Simulation summary

According to BLYP, bixbyite-type thallium(III) oxide has an atomic volume of 16.3 Å3/atom. Experiment gives it a volume of 14.65 Å³/atom (diffraction).

At the DFT-r2SCAN level, alpha-BeH2 in Ibam shows an atomic volume of 7.8 Å3/atom. When BeH2 (Ibam) is measured, the volume is 8.09 Å³/atom (diffraction).

According to revPBE+D3, RbPSe6 in Pca21 has an atomic volume of 27.2 Å3/atom. Experimentally, RbPSe6 (Pca21) has a volume of 28.92 Å³/atom (293 K, diffraction).

According to optB88-vdW, RbH3Se2O6 in P212121 has an atomic volume of 13.6 Å3/atom. Measurements on it find a volume of 13.74 Å³/atom (diffraction).

At the r2SCAN+D4 level, Magnéli phase tetravanadium heptoxide shows an atomic volume of 9.9 Å3/atom. In experiments on it, the volume is 9.82 Å³/atom (diffraction).

According to revPBE, Co3Sn2S2 in R-3m has an atomic volume of 16.1 Å3/atom. As measured, it has a volume of 15.54 Å³/atom (diffraction).

According to revPBE, tantalum trichloride (TaCl3) in C2/m (remark: it relaxed far from the starting structure) has an atomic volume of 32.9 Å3/atom. Experimentally, TaCl3 (Fd-3m) has a volume of 41.17 Å³/atom (diffraction).

At the DFT (LDA) level, AuBe5-type ZrNi5 in F-43m shows an atomic volume of 11.7 Å3/atom.

According to vdW-DF3-opt2, GaBr3 in P21/c has an atomic volume of 31.3 Å3/atom. In experiments on it, the volume is 32.76 Å³/atom (diffraction).

At the DFT-PBEsol level, D022 TiAl3 in I4/mmm shows an atomic volume of 15.6 Å3/atom.

At the DFT-PBEsol level, inverse spinel copper ferrite in Imma shows an atomic volume of 10.1 Å3/atom.

At the optB88-vdW level, alpha-lanthanum sulfide shows an atomic volume of 25.1 Å3/atom. When La2S3 (Pnma) is measured, the volume is 25.78 Å³/atom (diffraction).